DFT results

MoPt2-type VPt₂ (No. 71) | PET-OMAD-S (machine-learned potential) (remark: without LO-TO splitting) | highest-frequency Γ mode without LO–TO splitting: 238 1/cm
TiSiC₂ (No. 160) | GLLB-SC (remark: doubtful) | effective mass of electrons: 0.86 mₑ
silver gallium telluride (No. 122) | GGA-PBEsol (remark: doubtful) | average of the 4 shortest interatomic distances from the Ag site: 2.736 Å
2H-silver gallium oxide | GGA-PBEsol | effective mass of electrons: 0.33 mₑ
fcc aluminum, uniaxial [110] strain of +0.5% | GGA-PBE | density of states within about 0.2 eV of the Fermi energy: 0.385 states/eV per atom | average electron speed at the Fermi level: 14.92 10⁵ m/s | polarization-averaged intraband plasma energy: 12.44 eV | bulk resistivity × MFP, directional mean: 5.014 10⁻¹⁶ Ω m²; vs experimental value: unstrained Al (Fm-3m): plasma energy 14.8 eV, product of resistivity and mean free path 7.6 10⁻¹⁶ Ω m² (single crystal, by Fuchs' model, residual resistivity against thickness)
hcp ruthenium (No. 194), at a pressure of 3 GPa | r²SCAN | density of states within about 0.2 eV of the Fermi energy: 0.742 states/eV per atom | average electron speed at the Fermi level: 7.232 10⁵ m/s
Ti₂Cd (No. 139) | GGA-PBE (remark: doubtful) | average electron speed at the Fermi level: 2.470 10⁵ m/s
CsCl-type ScAg | GGA-PBE | density of states within about 0.2 eV of the Fermi energy: 0.839 states/eV per atom | average electron speed at the Fermi level: 4.461 10⁵ m/s